First-principles data

Mo2SnSe6 (space group Cm), biaxially strained by -0.8% in the (001) plane by r2SCAN+D3(BJ) → a 12.85 Å, unit-cell parameter b 3.394 Å, unit-cell parameter c 10.34 Å, ρ 6.541 g/cm^3, average distance from each atom to its closest neighbor 2.559 Å, minimum distance from Mo to its nearest neighbors 2.492 Å
HgCoC4N4Se4 (space group I-4) by HSE06 hybrid DFT → a 11.34 Å, unit-cell parameter c 5.370 Å, ρ 3.268 g/cm^3, average distance from each atom to its closest neighbor 1.507 Å, minimum distance from C to its nearest neighbors 1.158 Å, maximum distance from C to its first-shell neighbors 1.158 Å [observed: a = 11.281 Å (X-ray diffraction)]
C3H3N7S3 (space group P-1), external pressure of 4.5 GPa by HSE06+D3 → a 4.972 Å, unit-cell parameter b 8.592 Å, unit-cell parameter c 9.435 Å, ρ 2.127 g/cm^3, average distance from each atom to its closest neighbor 1.289 Å, minimum distance from H to its nearest neighbors 1.032 Å
FeCo2Ga4 (space group I4/mmm), biaxially strained by -1.2% in the (001) plane by DFT (PBEsol) → a 5.536 Å, ρ 8.483 g/cm^3, average distance from each atom to its closest neighbor 2.433 Å, minimum distance from Ga to its nearest neighbors 2.433 Å, maximum distance from Ga to its first-shell neighbors 2.433 Å, out-of-plane strain ε_⊥ for the (001) orientation 1.564 %